Computed values

Compound; Symmetry; System; Theory; Remark; Result; expt.
Sr2TeI2; R-3m; -; GLLB-SC; -; directional harmonic mean hole mass ⟨1/mh*⟩⁻¹ 0.727 m₀; -
FrGaS2; C2/c; -; GGA-PBEsol; -; cell volume per atom 31.3 Å³ per atom; -
BaVZnF6; P312; -; r²SCAN+D3(BJ); -; net spin moment 0.33 μ_B/atom; -
MnPd2Ga; Fm-3m; -; optPBE-vdW; -; enthalpy of formation -0.41 eV/atom; formation enthalpy -218 kJ/mol, or -0.565 eV/atom (L21)
BaTaP2; R-3m; -; HSE; -; lowest zone-center optical phonon frequency (negative if imaginary) 78.95 cm^-1; -
Ca2Ge2TeSe3; Pm; -; PET-MAD-S 1.6 (machine-learned potential); -; "highest zone-center phonon frequency of the computed cell 225.5 cm^-1; mixing enthalpy with respect to R-3m CaGeTe2 and R-3m CaGeSe2 13.63 meV/atom"; -
LaRu2SiAs; I4mm; at 2 GPa; r²SCAN; -; average DOS within approximately ±0.2 eV of the Fermi level 0.419 states/eV per atom; -
Mg6AuZn; I4/mmm; -; optB88-vdW; -; average DOS within approximately ±0.2 eV of the Fermi level 0.353 states/eV per atom; -
Sc2MoZn; P4/mmm; -; optB86b-vdW; doubtful: it includes the strain energy of another functional's geometry; enthalpy of formation -0.07 eV/atom; -
CuZnGe; F-43m; at the lattice parameters of AuZnGe; rev-vdW-DF2; -; "average DOS within approximately ±0.2 eV of the Fermi level 0.376 states/eV per atom; avg. Fermi velocity vF 10.00 10⁵ m/s"; -
KN3; R-3m; -; GGA-PBEsol; without LO-TO splitting; top zone-centre optical mode 2171 cm^-1; KN3 (I4/mcm): highest zone-centre phonon 2002 cm⁻¹ (infrared)
BiIn2SbTe6; Cm; -; r²SCAN+rVV10; -; average DOS within approximately ±0.2 eV of the Fermi level 0.086 states/eV per atom; -
Cd3BeS3Te; R3m; -; PET-OMAD-S (machine-learned potential); -; cell volume per atom 23.7 Å³ per atom; -
NaAuAl2Se4; I-4; -; r²SCAN; doubtful: the cell and its end members may not have kept one structure; mixing enthalpy with respect to I-42d NaAlSe2 and I-42d AuAlSe2 16.95 meV/atom; -
Rh5Mg; Cmmm; -; r²SCAN; -; lowest zone-center optical phonon frequency (negative if imaginary) 132.5 cm^-1; -
AuInSe2; R3m; at the lattice parameters of TlInSe2; WC; -; calculated band gap 0.00 eV; -
LuZrZnCd; I4/mmm; -; r²SCAN; -; lowest zone-center optical phonon frequency (negative if imaginary) 75.52 cm^-1; -
Sc2ZnGeO6; R3; -; GGA-PBEsol; -; "C13 83.29 GPa; C33 199.4 GPa; C44 57.27 GPa; isotropic Poisson ratio (VRH) 0.312; longitudinal wave speed cL in a polycrystal 6.915 km s⁻¹; polycrystalline shear wave velocity 3.613 km s⁻¹"; -
YSH; P-6m2; +1.6% biaxial strain in the (11-20) plane; r²SCAN; -; "elastic strain energy 4.955 meV/atom; mean in-plane stress (negative in compression) 3.322 GPa"; -
AgAlTe2; I-42d; +1.6% uniaxial strain along [110]; r²SCAN; -; εs 9.6; -
Ca2RuNiGe2; P-4m2; -; HISS; -; calculated band gap 0.00 eV; -
D022 VPt3; I4/mmm; -0.75% uniaxial strain along [110]; HSE; -; calculated band gap 0.00 eV; -
zircon-type YVO4; -; -; MACE-MPA-0 (machine-learned potential); -; cell volume per atom 13.9 Å³ per atom; volume 13.28 Å³/atom (diffraction)
Ag4TiTe3S; Cm; -; HSE; -; "lattice parameter a 8.943 angstrom; unit-cell parameter b 9.110 angstrom; unit-cell edge length c 7.562 angstrom; crystallographic density Dx 5.888 g/cc; avg. NN distance rNN 2.547 angstrom; angle between the a and c axes of the conventional cell 125.1 degrees"; -